{"compound": "HfPtSi", "space_group": "F-43m", "method": "PBEsol", "volume [Å³ per atom]": 18.3, "measured": "HfPtSi (Pnma): volume = 15.91 Å³/atom (diffraction)"}
{"compound": "PbCdSn2Se4", "space_group": "#47", "method": "r²SCAN+rVV10", "volume [Å³ per atom]": 26.3}
{"compound": "Sr2ZnO3", "space_group": "#71", "method": "LDA", "volume [Å³ per atom]": 14.2}
{"compound": "SrPbCl4", "space_group": "#166", "system": "2/2 SL", "method": "r2SCAN", "volume [Å³ per atom]": 28.5}
{"compound": "Fe", "space_group": "#225", "method": "PET-OMAD-S (machine-learned potential)", "volume [Å³ per atom]": 9.9, "measured": "volume = 11.58 Å³/atom (diffraction)"}
{"compound": "Sr2PdPtAg2Ge4", "space_group": "C222", "method": "vdW-DF3-opt1", "volume [Å³ per atom]": 20.3}
{"compound": "Ta2HfNbC2", "space_group": "#2", "method": "PBEsol", "volume [Å³ per atom]": 14.1}
{"compound": "NbVF6", "space_group": "#139", "system": "biaxially strained by +1.5% in the (001) plane", "method": "PBEsol", "volume [Å³ per atom]": 16.2}